| formula | symmetry | system | functional | remark | atomic volume [Å3/atom] | experiment |
|---|---|---|---|---|---|---|
| BaHfNi₄Al₆ intermetallic | P6/mmm, No. 191 | +1.2% biaxial strain in the (0001) plane | DFT-PBEsol | - | 16.2 | - |
| C₃Pb₂Si₃Sn₂ | R3m, No. 160 | at 12 GPa | PET-OMat-S (machine-learned potential) | - | 16.5 | - |
| calcium lead zirconium oxide (CaPbZr₂O₆) | P4mm, No. 99 | - | SevenNet-l3i5 (machine-learned potential) | - | 15.0 | - |
| GeO₆Si₂ | C222, No. 21 | +2.4% biaxial strain in the (001) plane | CHGNet 0.3.0 (machine-learned potential) | - | 15.1 | - |
| Mg₃Au intermetallic | P6₃/mmc, No. 194 | - | DFT-PBE | - | 20.5 | volume 19.72 Å³/atom (diffraction) |
| AlHS₂ | Pnma, No. 62 | - | DFT-PBEsol | doubtful | 16.1 | - |
| beta-Si3N4 | P63/m | at 8 GPa | WC | - | 10.2 | Si3N4 (P63/m) at ambient pressure: volume 10.39 Å³/atom (200 K, diffraction) |
| cadmium zinc oxide (CdZnO₂) | Cm, No. 8 | -1% biaxial strain in the (001) plane | PET-MAD-S 1.6 (machine-learned potential) | - | 13.8 | - |
| Bi₄BrO₄Sb | C2/m, No. 12 | - | DFT-PBE | - | 20.9 | - |
| In3GaTe4 | I422 | - | DFT-PBE | - | 32.0 | - |
| CIn₂S | P3m1, No. 156 | - | DFT (LDA) | - | 20.0 | - |
| perovskite KMgF3 | Pm-3m | +1.5% uniaxial strain along [110] | DFT-PBEsol | - | 12.8 | unstrained KMgF3 (Pm-3m): volume 12.67 Å³/atom (diffraction) |